When monoclinic Y$_{2}$GeSiO$_{7}$ (Pm, no. 6) ((001) biaxial strain, ε$_{∥}$ = +2%, ε$_{⊥}$ = 0) is calculated with DFT-PBEsol, the theoretical smallest direct gap is 4.003 eV.
In experiments on unstrained SiO2 (P42/mnm), the optical gap is 8.75 eV (single crystal, 290 K, optical absorption threshold). When orthorhombic tridymite (SiO$_{2}$) (C222$_{1}$, no. 20) (biaxially strained by -1.2% in the (001) plane) is calculated with DFT-PBEsol, the theoretical smallest direct gap is 5.588 eV.
When cubic CsSnBr$_{3}$ (Pm$\bar{3}$m, no. 221) (biaxially strained by +0.5% in the (110) plane) is calculated with DFT (r2SCAN), the theoretical smallest direct gap is 0.698 eV.
We ran HSE06@PBE on tetragonal BaSrZr$_{2}$O$_{6}$ (P4/mmm, no. 123) ([100]–[001] shear strain: +3.6%) and found that its theoretical smallest direct gap is 5.026 eV.
When CdIn2Te4 (I-4) is measured, the smallest direct gap is 1.25 eV. When defect chalcopyrite CdIn$_{2}$Te$_{4}$ is calculated with PBEsol0, the theoretical smallest direct gap is 2.030 eV.
Measurements on unstrained WMoS4 (alloy, P63/mmc) find a smallest direct gap of 1.92 eV (80 K, reflectance). We ran hybrid DFT (HSE06) on hexagonal WMoS$_{4}$ (P$\bar{6}$m2, no. 187) (biaxially strained by -1% in the (0001) plane) and found that its theoretical smallest direct gap is 2.286 eV.
As measured, ZnS (P63mc) has a band gap of 3.83 eV (8H). When 8H-ZnS is calculated with PBE0@PBE, the theoretical smallest direct gap is 3.909 eV.
We ran DFT-PBEsol on tetragonal ScIn$_{2}$AlN$_{4}$ (P4mm, no. 99) (uniaxial [110] strain of +2.4%) and found that its theoretical smallest direct gap is 0.678 eV.
We ran revPBE on monoclinic Ti$_{3}$GeO$_{8}$ (P2, no. 3) and found that its theoretical smallest direct gap is 2.546 eV.
We ran DFT (LDA) on trigonal Al$_{6}$PAs$_{2}$Sb$_{3}$ (P3m1, no. 156) (biaxially strained by +2.25% in the (0001) plane) and found that its theoretical smallest direct gap is 0.366 eV.
We ran GLLB-SC on GeSi5N8 (Pm) (-4.5% biaxial strain in the (001) plane) and found that its theoretical smallest direct gap is 6.268 eV.
When LaYAl2S6 (R32) is calculated with DFT-PBEsol, the theoretical smallest direct gap is 1.343 eV.
We ran DFT (LDA) on trigonal AlBN$_{2}$ (P3m1, no. 156) (biaxially strained by +3% in the (0001) plane) and found that its theoretical smallest direct gap is 4.391 eV.
We ran DFT-PBE on Sr2ScTaO6 (Amm2) and found that its theoretical smallest direct gap is 1.555 eV.
In the lab, SrIBr (Pnma) at ambient pressure shows an optical gap of 5.7 eV (78 K). When tetragonal SrIBr (P4/nmm, no. 129) (pressure: 0.5 GPa) is calculated with PBE+D3, the theoretical smallest direct gap is 3.415 eV.
When orthorhombic Al$_{4}$SbAs$_{3}$ (Amm2, no. 38) is calculated with DFT (LDA), the theoretical smallest direct gap is 0.738 eV.
We ran r2SCAN+D3(BJ) on YSc2AlN4 (I4/mmm) and found that its theoretical smallest direct gap is 0.747 eV.
When monoclinic In$_{2}$Al$_{2}$PAs$_{3}$ (Cm, no. 8) is calculated with HSE06@PBE, the theoretical smallest direct gap is 1.588 eV.
We ran rSCAN on trigonal Al$_{6}$P$_{3}$As$_{2}$Sb (P3m1, no. 156) and found that its theoretical smallest direct gap is 0.872 eV.
In experiments on YNbO4 (C2/c), the band gap is 4.1 eV (powder, absorption edge and luminescence excitation). We ran GW (G0W0@PBE) on tetragonal YNbO$_{4}$ (P$\bar{4}$m2, no. 115) and found that its theoretical smallest direct gap is 3.117 eV.
Measurements on unstrained GaN (zincblende, F-43m) find a band gap of 3.23 eV (direct, modulated photoreflectance). We ran HSE06@PBE on beta-GaN (biaxially strained by +1.2% in the (001) plane) and found that its theoretical smallest direct gap is 2.860 eV.
We ran HSE06@PBE on InGaAlP3 (P3m1) (+1% biaxial strain in the (10-10) plane) and found that its theoretical smallest direct gap is 1.932 eV.
We ran HSE06@PBE on HgCl (I4/mmm) and found that its theoretical smallest direct gap is 3.850 eV.
We ran GW (G0W0@PBE) on tetragonal CdZnS$_{2}$ (P$\bar{4}$m2, no. 115) (biaxially strained by -0.5% in the (110) plane) and found that its theoretical smallest direct gap is 2.200 eV.